Calculated properties

Q: What does DFT-PBE give for Sc2HfGeO7 [Cmc21] (remark: doubtful)?
A: The hole eff. mass (directional harmonic avg.) is 2.084 m₀.

Q: What does DFT-PBE give for orthorhombic TlCuO [Cmme]?
A: The lowest ω_opt(Γ) (< 0 if imaginary) is -39.16 1/cm.

Task: estimate the rev-vdW-DF2 result for monoclinic Mo₄Te₇S [Cm] (under biaxial strain of +3% in the (001) plane, other dimensions fixed).
Answer: direction-averaged in-plane stress σ_ip (positive for tension) 2.446 GPa

Task: estimate the DFT-PBEsol result for monoclinic Ga₄AlPAs₄ [Cm].
Answer: hole eff. mass (directional harmonic avg.) 0.135 m₀

Task: estimate the DFT-PBEsol result for rhombohedral NiZnTi₂O₆ [R3] ([11̄00] axis strained uniaxially by -2%) (remark: doubtful).
Answer: hole eff. mass (directional harmonic avg.) 2.237 m₀

Task: estimate the vdW-DF-C09 result for Cu2O [Pn-3m] (remark: without LO-TO splitting).
Answer: highest-frequency Γ mode without LO–TO splitting 657 1/cm
Measurements on it find a highest zone-centre phonon of 605 cm⁻¹ (cuprite, single crystal, infrared reflectance with Kramers-Kronig transformation).

Task: estimate the DFT-PBEsol result for cubic lanthanum oxide fluoride [F4̄3m].
Answer: E_f -3.88 eV/atom
In the lab, LaOF (R-3m) shows a formation enthalpy of -1211 kJ/mol (powder, 298 K, oxide melt drop solution calorimetry).

Q: What does PBE+U give for Ba3Os2MnO9 [P3m1]?
A: The magnetic moment is 0.33 Bohr magnetons per atom.